Simulation summary

AgInSe (space group P4/mmm, no. 123) was studied in SevenNet-l3i5 (machine-learned potential), where its formation energy equals 0.1 eV per atom. In8SSe3Te4 (space group P3m1, no. 156) was studied in PET-OMat-S+D3(BJ) (machine-learned potential), where its formation energy equals -0.4 eV per atom. Within MS2, C5GeSi4Sn2 (space group Pm, no. 6) is found to have a formation energy of 0.2 eV per atom. Sr2AlNbO6 (space group P4/mmm) was studied in PBEsol, where its formation energy equals -3.1 eV per atom. Within PET-MAD-S 1.6+D3(BJ) (machine-learned potential), Cl6CsMg2Rb (space group P-6m2, no. 187) is found to have a formation energy of -2.3 eV per atom. Within PBEsol, CdCr6Ge (space group Pm-3, no. 200) is found to have a formation energy of 0.2 eV per atom. Within PBEsol, Hf2KLaO6 (space group Pmm2, no. 25) is found to have a formation energy of -3.4 eV per atom. Pb2ZrTiO6 (PZT 50/50) (space group P4mm, no. 99) was studied in LDA, where its formation energy equals -2.7 eV per atom. Within PBE, AlInO3 (space group R32, no. 155) is found to have a formation energy of -2.1 eV per atom. Within PET-MAD-S 1.6 (machine-learned potential), Al5N2Sb2As (space group C2) is found to have a formation energy of -0.5 eV per atom. YTaO4 (yttrium tantalate) (space group P21/c, no. 14) was studied in PBE, where its formation energy equals -3.3 eV per atom. Experiment gives YTaO4 (M' monoclinic, P2/c) a formation enthalpy of -2067 kJ/mol, or -3.571 eV/atom (powder, 298 K, oxide melt solution calorimetry with literature oxide enthalpies). Within LDA, CdPb3S4 (space group R-3m, no. 166) is found to have a formation energy of -0.7 eV per atom. FeCoSb4 (space group P2/m) was studied in PET-OMat-S (machine-learned potential), where its formation energy equals -0.1 eV per atom. Cs3GaO3 (space group C2/m) was studied in PBEsol, where its formation energy equals -1.6 eV per atom. Within SevenNet-0 (machine-learned potential), AsNbO4 (space group Pnna, no. 52) is found to have a formation energy of -2.0 eV per atom. A two-dimensional structure of Bi5SbSe9 was studied in LAK (remark: doubtful: it includes the strain energy of another functional's geometry), where its formation energy equals -0.2 eV per atom. Within PBEsol, HfO9Sn3Ti2 (space group P4mm, no. 99) (remark: doubtful: it includes the strain energy of another functional's geometry) is found to have a formation energy of -2.4 eV per atom. HfO8W2Zr (space group P2/m, no. 10) was studied in PBE (remark: doubtful: it includes the strain energy of another functional's geometry), where its formation energy equals -2.4 eV per atom. CeCuSn (space group P63mc, no. 186) was studied in SevenNet-l3i5 (machine-learned potential), where its formation energy equals -0.5 eV per atom. GeSnTe2 (space group Cm, no. 8) was studied in rSCAN, where its formation energy equals -0.1 eV per atom. Within PBE+U, CaMn5O8 (space group C2, no. 5) is found to have a formation energy of -2.2 eV per atom. C2HfZr (space group R-3m, no. 166) was studied in optB88-vdW (remark: doubtful: it includes the strain energy of another functional's geometry), where its formation energy equals -1.1 eV per atom. Within PBE+D3(BJ), BiSb3S6 (space group R3m) is found to have a formation energy of -0.4 eV per atom. Within PBEsol, O9Pb3Sn2Zr (space group Pmm2, no. 25) is found to have a formation energy of -1.8 eV per atom. Within PBEsol, Cu2NiSb (space group Fm-3m) is found to have a formation energy of 0.1 eV per atom. Within revPBE, Ag2F3 (space group R-3c, no. 167) (remark: doubtful: it includes the strain energy of another functional's geometry) is found to have a formation energy of -0.9 eV per atom. Al4Pt3Rh (space group R3, no. 146) was studied in PBEsol, where its formation energy equals -1.0 eV per atom. AlHf2KO6 (space group Fm-3m, no. 225) was studied in PBE, where its formation energy equals -2.3 eV per atom. MoS4W (space group P-6m2, no. 187) was studied in LDA (remark: doubtful: it includes the strain energy of another functional's geometry), where its formation energy equals -1.1 eV per atom. MoReS4 (space group P-6m2, no. 187) was studied in r²SCAN (remark: doubtful: it includes the strain energy of another functional's geometry), where its formation energy equals -0.6 eV per atom. Within LDA, AlBN2 (space group P3m1, no. 156) (remark: doubtful: it includes the strain energy of another functional's geometry) is found to have a formation energy of -0.9 eV per atom. cubic barium titanate was studied in PBEsol, where its formation energy equals -3.2 eV per atom. As measured, BaTiO3 (P4mm) has a formation enthalpy of -1660 kJ/mol (298 K, Barin's thermochemical tables).